Calculated properties

formula  symmetry  system  functional  remark  result  observed
hexagonal Hg3AsS4Cl  P6_3mc, hexagonal  I replacing Cl, 1 out of 4  HSE  -  calculated widest gap near the Fermi level 2.545 eV; calculated gap between filled and empty levels 2.545 eV  undoped Hg3AsS4Cl (P63mc): band gap 2.41 eV (optical absorption)
Au2Cu4Sn5Bi  P3m1  neutral Au vacancy (site 1 of 2), 36-atom cell  r²SCAN  -  density of states within about 0.4 eV of the Fermi level 0.350 states/eV per atom  -
tetragonal Sr2PdCu4Sb3  P-4m2, tetragonal  neutral Ar interstitial, 30 atoms per supercell  r²SCAN  -  largest shift of a host atom 1.877 Å  -
tetragonal MgNi3  P-4m2, tetragonal  neutral vacant Ni site (12-fold site), supercell size: 24 atoms, chemical potential limit: Mg-rich  GGA-PBEsol  -  defect formation energy 1.2 eV  -
beta-MoB2  -  In replacing Mo, 12.5% In doping  r²SCAN  -  lattice constant a 3.025 Å; lattice constant c 21.27 Å; mean distance from the doped site to its 10 nearest neighbours 2.473 Å; change in volume per atom 2.665 %  -
orthorhombic HfV3O8  Pmmm, orthorhombic  Bi replacing vanadium (site 1 of 3), 1 out of 9  GGA-PBEsol  -  substitution energy 3.9 eV  -
tetragonal Hf2ZrNbN4  I-4m2, tetragonal  -  r²SCAN+SOC  -  density of states within about 0.4 eV of the Fermi level 0.367 states/eV per atom  -
tetragonal Cr4Ga  I4/m, tetragonal  -  HISS  doubtful: the average over energy may be far from the value at the Fermi level itself, and can even change the other way  density of states within about 0.4 eV of the Fermi level 0.375 states/eV per atom  -